First-principles data

1. spinel CdCr2S4 [Fd-3m], -1% biaxial strain in the (001) plane: DFT (PBE) max. atomic spin moment ms 2.710 μ_B, strain energy per atom 1.197 meV atom⁻¹, avg. in-plane stress (+ = tension) -0.984 GPa; vs lab value: unstrained CdCr2S4 (normal cubic spinel, Fd-3m): ordered moment 3 μB (single crystal, for Cr, 2 K, SQUID magnetometry)